Calculated properties

* ferroelectric LiTaO$_{3}$ (R3c): PBEsol volume 10.5 Å³ per atom; vs observed: volume 10.56 Å³/atom (diffraction)
* Cs$_{4}$SnPbCl$_{12}$ (P4/mmm): PBE+D3 CBM effective mass 0.69 m_0
* Sc$_{2}$Te$_{3}$ (R$\bar{3}$m), sheet, thickness of 3 layers: PBE+D3(BJ) VBM depth below vacuum 5.13 eV
* CoNiB$_{2}$ (Amm2): LDA average DOS within approximately ±0.2 eV of the Fermi level 0.531 states/eV per atom, average v$_{F}$ 3.193 10⁵ m/s